Computed values

crystal & space group & system & functional & remark & highest optical phonon frequency at Γ [cm-1] & expt. \\
\hline
bismuth disulfide & C2/m, no. 12 & - & rVV10 & without LO-TO splitting & 457 & - \\
BiPO4 & Cmcm & - & DFT (PBEsol) & without LO-TO splitting & 1027 & BiPO4 (P21/c): highest zone-centre phonon 1076 cm⁻¹ (FTIR of powder) \\
AuBS$_2$ & I-42d, no. 122 & - & SevenNet-0+D3(BJ) (machine-learned potential) & without LO-TO splitting & 547 & - \\
CuHg$_2$GaTe$_3$S & Cm, no. 8 & biaxial ε$_∥$ = +2.4%, (001) plane & DFT (PBEsol) & without LO-TO splitting & 277 & - \\
Nb$_4$W & I4/m, no. 87 & - & hybrid DFT (HSE06) & doubtful: the k-mesh, or the interpolation on it, may be too coarse; without LO-TO splitting & 222 & - \\
In$_3$As$_2$ & P-3m1, no. 164 & - & SOGGA11 & without LO-TO splitting & 158 & - \\
ordered Ga$_{0.6}$Al$_{0.4}$As$_{0.2}$P$_{0.8}$ & Imm2, no. 44 & - & DFT (PBEsol) & without LO-TO splitting & 453 & - \\
Ge3Si6C & Cm & +1.5% uniaxial strain along [001] & DFT (PBEsol) & without LO-TO splitting & 620 & - \\
MgCu$_2$SiS$_3$Se & Cm, no. 8 & - & HISS+SOC & without LO-TO splitting & 527 & - \\
ordered LaIn$_{0.5}$Ga$_{1.5}$Al$_2$ & Amm2, no. 38 & ε_[001] = -1.6%, uniaxial & DFT (PBEsol) & without LO-TO splitting & 296 & - \\
In2AlN3 & Cmc21 & - & DFT (r2SCAN) & without LO-TO splitting & 696 & - \\
Ni$_3$InSnSe$_2$ & R-3m, no. 166 & - & DFT (PBEsol) & without LO-TO splitting & 330 & - \\
La6LuScO2 & Fm-3m & -1% biaxial strain in the (001) plane & DFT (PBEsol) & without LO-TO splitting & 357 & - \\
thorium dioxide & Fm-3m, no. 225 & at 12 gigapascals & DFT (r2SCAN) & without LO-TO splitting & 487 & ThO2 (Fm-3m) at ambient pressure: highest zone-centre phonon 465.7 cm⁻¹ (Raman) \\
MoGeO$_2$ & R-3m, no. 166 & ε_[11-20] = -1%, uniaxial & SevenNet-0 (machine-learned potential) & without LO-TO splitting & 585 & - \\
LiICl$_2$ & P6$_3$/mmc, no. 194 & - & DFT (r2SCAN) & without LO-TO splitting & 298 & - \\
CaLiIn$_5$ & P4/mmm, no. 123 & - & PET-MAD-S 1.6 (machine-learned potential) & without LO-TO splitting & 361 & - \\
TaNi$_3$Al$_2$ & P4/mmm, no. 123 & - & optPBE-vdW & without LO-TO splitting & 323 & - \\
Sr$_4$ZnIn & P4/mmm, no. 123 & - & hybrid DFT (HSE06) & without LO-TO splitting & 114 & - \\
ordered Sn$_{0.125}$Ge$_{0.125}$Si$_{0.75}$ & Pm, no. 6 & +1.5% [100]/[001] shear strain & DFT (r2SCAN) & without LO-TO splitting & 499 & - \\
NaBaIrH$_6$ & F-43m, no. 216 & - & DFT (r2SCAN) & without LO-TO splitting & 2040 & - \\
KAuS & Cmcm, no. 63 & - & DFT (r2SCAN) & without LO-TO splitting & 325 & - \\
In2Sc2AlN5 & R3m & on the lattice of Y2Sc2AlN5 & PET-OMat-S (machine-learned potential) & without LO-TO splitting & 603 & - \\
Pd$_4$Au & Immm, no. 71 & biaxial ε$_∥$ = +1%, (010) plane & DFT (r2SCAN) & without LO-TO splitting & 198 & - \\
bismuth sulfide & R-3c, no. 167 & ε_[0001] = +0.8%, uniaxial & DFT (PBEsol) & without LO-TO splitting & 284 & - \\
Co5Ni & P4/mmm & on the lattice of Rh5Ni & DFT (r2SCAN) & without LO-TO splitting & 190 & - \\
LaPtSi & I4$_1$md, no. 109 & - & hybrid DFT (HSE06) & without LO-TO splitting & 323 & - \\
Ti3Pt3SnSi2 & Imm2 & - & PET-OMat-S (machine-learned potential) & without LO-TO splitting & 340 & - \\
Sr2TeI2 & P-3m1 & +2% biaxial strain in the (0001) plane & r²SCAN+D3(BJ) & without LO-TO splitting & 147 & - \\
Ti2Sn3S7Se3 & P3m1 & -0.75% uniaxial strain along [11-20] & rVV10 & without LO-TO splitting & 343 & - \\
Gd$_3$KNa$_2$S$_6$ & C2/m, no. 12 & - & DFT (r2SCAN) & without LO-TO splitting & 273 & - \\
Sc$_2$Zr$_2$CoNiZn$_2$ & I4mm, no. 107 & - & DFT (r2SCAN) & without LO-TO splitting & 255 & - \\